Simulation summary

r²SCAN run on F6 Na2 Rb1 Sc1 (R3c) finished: density = 3.26 g/cm³, energy above competing phases = 43 meV/atom, cohesive energy = 4.73 eV/atom
HSE06 run on Na2 Sb1 Tl1 (Fm-3m) finished: computed least direct gap = 0.83 eV
r2SCAN+rVV10 run on pyrargyrite silver orthothioantimonite (R3c) finished: volume = 20.5 Å³/atom [expt.: volume 21.94 Å³/atom (diffraction)]
PBE run on Ag1 F6 Pd1 (P-1) finished: volume = 14.6 Å³/atom [expt.: volume 13.19 Å³/atom (diffraction)]
r2SCANh run on Ag1 Cu1 S3 Si1 (Cc) finished: formation energy = -0.54 eV/atom
r²SCAN run on As2 Cu1 Tm1 (P4/nmm) (remark: 4f moments left out) finished: magnetic moment = 0.00 μB/atom
r2SCAN+U+rVV10 run on Br3 Rb1 V1 (P63/mmc) finished: computed band gap = 3.14 eV
r2SCAN+U+rVV10 run on Cl6 Mn1 Pd1 (P-31m) finished: computed band gap = 0.94 eV
PBE run on Co3 Fe2 Mn2 Ni1 (P4/mmm) finished: formation energy = -0.04 eV/atom
HSEsol run on Cs2AgCuBr6 (Cmmm) finished: density = 4.98 g/cm³, energy above competing phases = 29 meV/atom
r²SCAN run on KRuO3 (Pm-3m) finished: largest atomic moment = 1.22 μB, magnetisation = 0.00 T, lead of parallel spins over the best other order = -209 meV per magnetic atom
G₀W₀@r2SCAN, before the exciton run on K2MgCdBr6 (P21/m) finished: computed band gap by G0W0, before the exciton = 5.43 eV
r²SCAN run on Li1 Se2 Y1 (R-3m) finished: formation energy = -1.96 eV/atom
r2SCAN linear response run on Ag3 Cl6 Fe1 (R3), transition: Néel finished: Curie-Weiss temperature by linear response = -111 K
the learned potential PET-OMATPES, at its own relaxed structure and not DFT's run on Ca3U2O9 (C2/c) finished: volume in a learned potential, at its own relaxed structure = 15.24 Å³ per atom, formation energy in a learned potential, at its own relaxed structures = -3.362 eV per atom, energy above rivals in a learned potential, at its own relaxed structures = 106 meV per atom
PBEsol, at 300 K with vibrations run on CsTlO2 (R-3m) finished: volume at 300 K with vibrations by PBEsol = 18.28 Å³ per atom